Sc$_5$Ga$_3$ (No. 193)
functional: r2SCAN+D3
volume: 20.6 Å³/atom

Ni$_2$TiSn (No. 225)
functional: RPBE
volume: 14.7 Å³/atom
expt.: volume = 14.11 Å³/atom (diffraction)

RbTiO(PO4) (Pna21)
functional: r2SCANh
elastic constant C33: 175 GPa
elastic constant C44: 59.1 GPa
elastic constant C66: 49.6 GPa

tetragonal sodium thioantimonate (No. 114)
functional: HSEsol
highest phonon at Γ with LO-TO splitting: 415 cm⁻¹

Sr2AlNbO6 (Fm-3m)
functional: r2SCAN+rVV10
volume: 11.7 Å³/atom

tungsten tetrachloride (WCl$_4$) (No. 12)
functional: r2SCAN meta-GGA
volume: 24.8 Å³/atom

ZnSc$_2$S$_4$ thiospinel
functional: optB86b-vdW
formation energy: -1.70 eV/atom

gamma-copper(I) bromide
functional: revTPSS
remark: without LO-TO splitting
highest zone-center phonon frequency: 128 cm-1
expt.: highest zone-centre phonon = 138 cm⁻¹ (single crystal, 80 K, Raman)